First-principles data

## SiGa (P63/mmc)
LDA+SOC results
remark: doubtful: it includes the strain energy of another functional's geometry
energy relative to the I-4m2 structure: 80.71 meV/atom

## W₂MoS₆O₃ (Cmmm), at 2 GPa
PBE results
volume: 22.7 Å³/atom

## KLuS₂ (R3̄m)
PBEsol results
volume: 23.9 Å³/atom
observed: volume = 24.61 Å³/atom (301 K, diffraction)

## CuO, 2D sheet
PBEsol results
density of states within about 0.4 eV of the Fermi level: 0.471 states/eV per atom

## ordered Co₂Si₀.₇₅Ge₀.₂₅ (Pm), non-spin-polarized
PBEsol results
remark: doubtful: it includes the strain energy of another functional's geometry
energy relative to the ferromagnetic start: 1.93 meV per Co atom

## Ru₃Rh (Pm3̄m)
PBEsol+SOC results
density of states within about 0.2 eV of the Fermi level: 0.947 states/eV per atom
mean Fermi velocity: 6.255 10⁵ m/s

## zinc-blende CdS
PBE results
hole mass (harmonic mean over directions): 0.288 m_e
observed: CdS (wurtzite, zincblende): hole mass = 0.8 m_e (300 K)

## Ge₂SiC (P4̄m2), biaxial ε∥ = +2%, (100) plane
r2SCAN results
computed band gap: 0.00 eV

## ScFeGe (P6̄2m)
AM05 results
density of states within about 0.2 eV of the Fermi level: 1.075 states/eV per atom
spin polarisation near the Fermi level: -52.77 %
largest spin moment on one atom: 1.933 μB
observed: ordered moment = 0.53 μB (for Fe, at 4 K, by neutron diffraction, on a single crystal)

## bcc Co
PBEsol results
volume: 10.6 Å³/atom
observed: Co (Fm-3m): volume = 11.17 Å³/atom (diffraction)

## chalcopyrite AgInS2 (I-42d), -3% biaxial strain in the (110) plane
SevenNet-l3i5 (machine-learned potential) results
lowest optical phonon at the zone centre (negative if imaginary): 30.88 cm⁻¹

## Fe₆Co₆PtNi (P4mm), -1.5% strain applied along the [100] axis
PBE results
density of states within about 0.4 eV of the Fermi level: 0.857 states/eV per atom
spin polarisation near the Fermi level: -59.66 %
largest spin moment on one atom: 2.795 μB
energy relative to the unstrained cell: 0.967 meV/atom
uniaxial stress, positive in tension: -1.819 GPa

## In₂Ga₂AlSb₅ (R3m), +1.5% biaxial strain parallel to (0001), zero out-of-plane strain
MACE-MPA-0+D3(BJ) (machine-learned potential) results
lowest optical phonon at the zone centre (negative if imaginary): 28.27 cm⁻¹

## tetragonal MoB, ε = +2% along [110], all other strain components zero
PBEsol results
computed band gap: 0.00 eV
observed: unstrained MoB (α, I41/amd): band gap = 0 eV (metallic, no gap)

## Hf₂WTiO₈ (Cmm2)
optB88-vdW results
computed band gap: 0.00 eV

## Ti₂RuIrO₈ (Cmm2)
revTPSS results
magnetic moment: 0.09 μB/atom

## Nb2PAsS6 (Cm)
PBE+D3(BJ) results
density: 4.104 g/cm³
mean distance to the nearest neighbour: 2.217 Å
lattice constant a: 5.711 Å
lattice constant b: 11.22 Å
lattice constant c: 6.430 Å
β of the conventional cell: 108.0 °

## CrNbN₂ (R3̄m)
HSE06 results
largest spin moment on one atom: 2.289 μB

## WAl₄ (Cm), biaxial ε∥ = -0.5%, (010) plane
PBE results
longest distance from W to its first shell of neighbours: 2.854 Å
strain normal to the (010) plane: 0.291 %

## NaCdSb (Pnma), -2.4% biaxial strain in the (100) plane
r2SCAN results
volume: 26.1 Å³/atom

## Zr₂InTe₃ (P3̄m1)
PBEsol results
computed band gap: 0.00 eV

## Hf2ZrTiO8 (Pmm2)
PBEsol results
remark: doubtful: it includes the strain energy of another functional's geometry
formation energy: -3.57 eV/atom

## ordered Hf₀.₂₅Zr₀.₇₅O₂ (Pmm2), biaxial ε∥ = -1%, (100) plane
LDA results
computed band gap: 3.92 eV

## HfZrGeSiO₈ (P1̄)
HSE06@PBE results
computed smallest direct gap: 3.322 eV

## PbZrO₂Se (P4/mmm)
PBE results
computed smallest direct gap: 1.106 eV

## Al₆P₄SbAs (Cm)
r2SCAN results
lowest optical phonon at the zone centre (negative if imaginary): 85.89 cm⁻¹

## Re₂MoO₉ (P4/mmm)
LDA results
remark: doubtful: it includes the strain energy of another functional's geometry
formation energy: -2.07 eV/atom

## Ta₂O₅ (Pmm2), ε = +1% along [001], all other strain components zero
r2SCAN results
electron effective mass: 0.60 m_e

## TiMo₂N₃ (P6̄m2)
PBE results
density: 7.825 g/cm³
mean distance to the nearest neighbour: 2.160 Å
lattice constant a: 2.873 Å
lattice constant c: 16.73 Å

## TaVMo₂O₁₁ (R3m)
PET-OMat-S+D3(BJ) (machine-learned potential) results
remark: without LO-TO splitting
highest zone-center phonon: 993 cm-1

## ordered Cd₀.₅Hg₀.₅S (P4̄m2)
PBE results
density: 5.916 g/cm³
mean distance to the nearest neighbour: 2.572 Å
lattice constant a: 4.218 Å
lattice constant c: 5.948 Å
mean distance from the S site to its 4 nearest neighbours: 2.581 Å

## In5P4Sb (Imm2)
PET-MAD-S 1.6 (machine-learned potential) results
formation energy: -0.32 eV/atom